| formula | space group | system | functional | remark | result | expt. |
|---|---|---|---|---|---|---|
| RbAgH2I4 | I222 | - | hybrid DFT (HSE06) | - | enthalpy of formation -0.6 eV/atom | - |
| ordered AlP$_{0.5}$As$_{0.5}$ | R3m | +2.25% equibiaxial strain in (0001) | DFT (LDA) | - | E(ε) − E(0) 11.46 meV/atom; average of the two in-plane principal stresses (tension taken as positive) 3.692 GPa | - |
| KICl | Cm | - | hybrid DFT (HSE06) | without LO-TO splitting | maximum zone-center phonon frequency (no LO-TO splitting) 300 1/cm | - |
| SrZnGeS$_4$ | I$\bar{4}$ | - | PET-OMat-S+D3(BJ) (machine-learned potential) | - | min. optical phonon freq. at Γ (imag. as negative) 82.47 1/cm | - |
| CsBr$_2$ | C2/m | constrained to the FrBr$_2$ lattice | B1WC | - | calculated electronic band gap 3.2 eV | - |
| B20 CoSi | - | - | DFT-PBEsol | - | enthalpy of formation -0.7 eV/atom | formation enthalpy = -0.52 eV/atom (298 K) |
| HfTi$_2$Cu$_3$ | P$\bar{3}$m1 | - | PBEsol+SOC | - | calculated electronic band gap 0.0 eV | - |
| YCu$_4$Ga | Cmmm | - | DFT (LDA) | - | electronic DOS in a window of about ±0.2 eV centered on the Fermi energy 0.467 states/eV per atom | - |
| TiNbZn$_2$ | P4/mmm | +2% [100] uniaxial strain | PET-MAD-S 1.6 (machine-learned potential) | - | min. optical phonon freq. at Γ (imag. as negative) 153.5 1/cm | - |
| Ni$_2$AgZn | P4/mmm | external pressure of 6 GPa | vdW-DF2 | - | calculated electronic band gap 0.0 eV | - |
| ordered Na$_{0.5}$Li$_{0.5}$TaS$_2$ | P$\bar{3}$m1 | -1.5% equibiaxial strain in (0001) | hybrid DFT (HSE06) | - | calculated E$_g$ (direct) 2.109 eV; E(ε) − E(0) 5.765 meV/atom; average of the two in-plane principal stresses (tension taken as positive) -3.811 GPa | - |
| TiCu$_3$ | P4/mmm | - | SG4 | without LO-TO splitting | maximum zone-center phonon frequency (no LO-TO splitting) 269 1/cm | - |
| Sr2InO3Cl | P4/nmm | - | r²SCAN+D3(BJ) | - | calculated electronic band gap 2.9 eV | - |
| MgCu$_2$HfTe$_4$ | I$\bar{4}$2m | -1% equibiaxial strain in (001) | DFT (r2SCAN) | - | min. optical phonon freq. at Γ (imag. as negative) 45.10 1/cm | - |
| Zr$_2$Co | I4/mmm | - | EAM (force field) | - | B$_0$ 121 GPa | Zr2Co (tetragonal CuAl2-type, I4/mcm): bulk modulus = 100 GPa (303 K, high-pressure synchrotron XRD) |
| HBr phase III | Cmc2$_1$ | external pressure of 1 GPa | HSE06+BSE | - | binding energy E$_{bind}$ of the lowest momentum-direct exciton 1.366 eV; first bright exciton energy E$_X$ 5.271 eV; n at 589 nm including e–h interaction 1.908 | - |
| InGa$_2$Al$_3$Sb$_6$ | P3m1 | +1% equibiaxial strain in (11$\bar{2}$0) | hybrid DFT (HSE06) | - | V/N 31 A^3/atom | - |
| NbZn2 | I4/mmm | - | HSE03 | - | min. optical phonon freq. at Γ (imag. as negative) 151.8 1/cm | - |
| WO$_2$Cl$_2$ | Pmc2$_1$ | - | DFT (LDA) | without LO-TO splitting | maximum zone-center phonon frequency (no LO-TO splitting) 1008 1/cm | - |
| In2Ga4As3Sb3 | P3m1 | - | PET-OMat-S+D3(BJ) (machine-learned potential) | - | elastic stiffness constant C$_{44}$ 24.34 GPa; VRH Poisson's ratio 0.277; hardness (Vickers, empirical estimate) 4.232 GPa; aggregate compressional wave velocity V$_P$ 4.073 km s⁻¹; transverse acoustic velocity v$_T$ in polycrystalline form 2.261 km s⁻¹; θ$_D$ from the mean sound velocity 247.7 K | - |
| Ba$_2$SrPbSe$_4$ | P2/m | +2.25% equibiaxial strain in (001) | PET-OMat-S (machine-learned potential) | - | V/N 35 A^3/atom | - |
| ordered Hf$_{0.5}$Zr$_{0.5}$Ni$_2$B$_2$ | Cmmm | - | DFT (LDA) | - | calculated electronic band gap 0.0 eV | - |
| VAg | P4/nmm | - | vdW-DF | doubtful: it includes the strain energy of another functional's geometry | enthalpy of formation 0.3 eV/atom | - |
| CrRu$_2$Ga | Fm$\bar{3}$m | - | DFT (r2SCAN) | without LO-TO splitting | maximum zone-center phonon frequency (no LO-TO splitting) 232 1/cm | - |
| CdHgZn$_5$Te$_7$ | R3m | - | MACE-MPA-0+D3(BJ) (machine-learned potential) | - | Hill-averaged shear modulus G$_H$ 16.69 GPa; Young's modulus E in the Hill approximation 44.91 GPa; elastic stiffness constant C$_{11}$ 75.62 GPa; elastic stiffness constant C$_{12}$ 36.54 GPa; elastic stiffness constant C$_{13}$ 31.12 GPa; elastic stiffness constant C$_{33}$ 86.08 GPa | - |
| CaNiGe | P4/nmm | - | rSCAN | doubtful: it includes the strain energy of another functional's geometry | enthalpy of formation -0.6 eV/atom | - |
| Rb$_2$PdH$_6$ | Fm$\bar{3}$m | +0.8% [110] uniaxial strain | DFT (r2SCAN) | - | E(ε) − E(0) 0.066 meV/atom; applied uniaxial stress (σ > 0 for tension) 0.152 GPa | - |
| Zr$_2$CoGe | P2$_1$/m | - | DFT (r2SCAN) | - | enthalpy of formation -0.6 eV/atom | - |
| Li$_2$MgSnS$_4$ | P2/m | - | DFT-PBEsol | doubtful | hole effective mass m$_h$* harmonically averaged over directions 0.759 m_e | - |
| InGa$_2$B$_2$Bi$_5$ | R3m | constrained to the InGa$_2$B$_2$Sb$_5$ lattice | hybrid DFT (HSE06) | - | electronic DOS in a window of about ±0.2 eV centered on the Fermi energy 0.114 states/eV per atom | - |
| Cu$_3$Rh | Immm | - | DFT (LDA) | - | electronic DOS in a window of about ±0.4 eV centered on the Fermi energy 0.878 states/eV per atom | - |
| β-HgS | F$\bar{4}$3m | - | r²SCAN+D3(BJ) | doubtful | enthalpy of formation -0.2 eV/atom | formation enthalpy = -46.7 kJ/mol (298.15 K, critically selected value) |